First-principles data

- Sn₃Ag₂GeAs₆ in P1, No. 1: MACE-MPA-0 (machine-learned potential) (remark: without LO-TO splitting) highest optical phonon frequency at Γ 221 1/cm
- Ni₂Co₄Ir in R3m, No. 160: DFT (PBEsol) a-axis lattice constant 2.532 angstrom, c 42.24 angstrom, crystal density 11.59 g/cm^3, average distance from each atom to its closest neighbor 2.446 angstrom
- PbTe₂ in I4/mcm, No. 140: DFT-LDA elastic modulus C33 56.63 GPa, elastic modulus C44 21.79 GPa, ν_VRH 0.339, polycrystalline P-wave velocity 2.989 km s⁻¹, transverse wave speed c_T in a polycrystalline solid 1.474 km s⁻¹, Θ_D (elastic) 155.4 K
- C15 Ni₂Hf in Fd3̄m, No. 227: DFT (r2SCAN) crystal density 12.19 g/cm^3, average distance from each atom to its closest neighbor 2.564 angstrom, a-axis lattice constant 6.858 angstrom, average distance from the Hf site to its 16 nearest neighbors 2.875 angstrom [observed: a = 6.906 Å (diffraction)]
- CO₂ (carbon dioxide) in Pbcn, No. 60: B1WC calculated band gap 8.36 eV
- Ni₂Fe₇ in P3̄m1, No. 164: EAM (force field) cell volume per atom 11.7 Å³/atom
- C6H8N8S8 in C2/m, at 3 GPa: r2SCAN-L N(E) within ~0.4 eV of E_F 0.123 states/eV per atom
- YAgO2 in P63/mmc: PET-MAD-S 1.6 (machine-learned potential) bulk modulus B_0 113 GPa